DFT results

CGe14Si (P3m1); SCAN (remark: doubtful: it includes the strain energy of another functional's geometry); ΔEf 0.2 eV atom⁻¹
PdNi2Si2 (I4/mmm), at 4 GPa; WC; average DOS within approximately ±0.2 eV of the Fermi level 0.597 states/eV per atom
IrRuY (Imma, #74), biaxially strained by -3.6% in the (001) plane; PBEsol; elastic strain energy 34.61 meV atom⁻¹; avg. in-plane stress (+ = tension) -9.119 GPa
ZnCd3Mg2Se6 (P2/m, #10); SevenNet-0 (machine-learned potential); ΔEf -0.7 eV atom⁻¹
GaBiTa2O8 (Cm); mBJ; calculated electronic band gap 3.8 eV
SbCl5 (P21/c); HISS; calculated Eg (direct) 3.613 eV; harmonic mean of the directional hole effective masses 2.205 m0
RhHf (Pm-3m); optB88-vdW; atomic volume 17 Å³ per atom; vs experimental value: volume 16.80 Å³/atom (diffraction)
C2CuN2Se2 (C2/m, #12); HSE06+D3(BJ); maximum local spin moment 0.382 μB
Sn2Te2Se (Cmc21, #36); SG4; ΔEf -0.3 eV atom⁻¹
Ru7Nb (Fm-3m, #225); GFN1-xTB (tight binding); vL (polycrystal) 5.895 km/s; polycrystalline shear wave velocity 3.506 km/s; elastic Debye temperature θD 475.8 K
MoWSn2S8 (P3m1, #156), -1% axial strain in the [1-100] direction; r²SCAN+D3(BJ) (remark: doubtful: the cells may differ in a second way, such as a distortion that only some of them made, so their differences needn't come from the stated change); elastic strain energy 0.479 meV atom⁻¹
SnPbLi2S2Se2 (P2, #3), P2 ordering, 44% unlike pairs; PBE0; calculated electronic band gap 3.5 eV
CuAs2O4 (P42/mbc), +1.5% biaxial strain in the (110) plane; r2SCAN; magnetic moment 0.1 μ_B/atom; vs experimental value: CuAs2O4 (P42/mbc): net moment 0.15 μB/atom (at 1.85 K, by SQUID magnetometry, on randomly oriented crystals)
Ni2In3 (P-3m1); HSE06; calculated electronic band gap 0.0 eV
OsSbP (Pmn21, #31); HSE06; calculated Eg (direct) 1.656 eV
Ga2AuPdCa (I-4m2, #119), P = 2.5 GPa; HSE06; average DOS within approximately ±0.2 eV of the Fermi level 0.356 states/eV per atom
Ru4RhHf5 (P4/mmm, #123), biaxially strained by +2% in the (001) plane, cell otherwise fixed; mBEEF; calculated electronic band gap 0.0 eV
BiPbCa2O6 (R3, #146); r2SCAN; optical reflectivity at a wavelength of 589 nm 16.47 %; index of refraction at 193 nm 1.923; extinction coefficient k at 193 nm 0.256
Ir2SrSi2 (I4/mmm, #139), -3% axial strain in the [100] direction; r²SCAN+rVV10; average DOS within approximately ±0.2 eV of the Fermi level 0.257 states/eV per atom
AlVCr (I4mm, #107); MACE-MPA-0 (machine-learned potential); ΔEf -0.2 eV atom⁻¹
HgPbZn2S3Se (Cm); HSE06; average Pb-site bond length (4 nearest neighbors) 2.887 angstrom
Co2Cu5Ni5 (C2/m); r2SCAN; spin polarisation of the electronic states near the Fermi level -60.23 %; maximum local spin moment 2.044 μB
Al8Pt6Si (R-3, #148); SCAN+rVV10 (remark: doubtful: it includes the strain energy of another functional's geometry); ΔEf -1.2 eV atom⁻¹
SnCoNb (P-62m, #189); PBEsol (remark: doubtful: the average over energy may be far from the value at the Fermi level itself, and can even change the other way); average DOS within approximately ±0.2 eV of the Fermi level 0.914 states/eV per atom
Na2MnTeO6 (R3), spins ferromagnetic; PBEsol; ΔEf -1.6 eV atom⁻¹
LaCuAuGa2 (I-4m2); PET-OMAD-S (machine-learned potential); atomic volume 19 Å³ per atom
Kr (P63/mmc, #194); LDA; G_Hill 3.25 GPa; VRH Young's modulus 8.44 GPa; energy relative to fcc -0.01 meV atom⁻¹; Poisson's ratio (Hill) 0.297
Ca2GeO4 (Ama2, #40), lattice fixed to that of Sr2GeO4; HLE16; electron band mass 0.64 m0
AuSr2O2I (R-3m, #166); vdW-DF; G_Hill 17.52 GPa; VRH Young's modulus 46.34 GPa; elastic stiffness c11 74.02 GPa; elastic stiffness c12 35.06 GPa; elastic stiffness c13 24.60 GPa
C6H8Cl6Cu2N4 (P-1), -0.8% biaxial strain in the (001) plane; PET-OMat-S+D3(BJ) (machine-learned potential) (remark: not the ground state); atomic volume 13 Å³ per atom; vs experimental value: unstrained C6H8Cl6Cu2N4 (P-1): volume 13.16 Å³/atom (293 K, diffraction)
CsCl-type CdO, P = 6 GPa; PBEsol; atomic volume 12 Å³ per atom; vs experimental value: CdO (Fm-3m) at ambient pressure: volume 12.95 Å³/atom (diffraction)
RhAuO2 (R-3m, #166); HSE06; atomic volume 13 Å³ per atom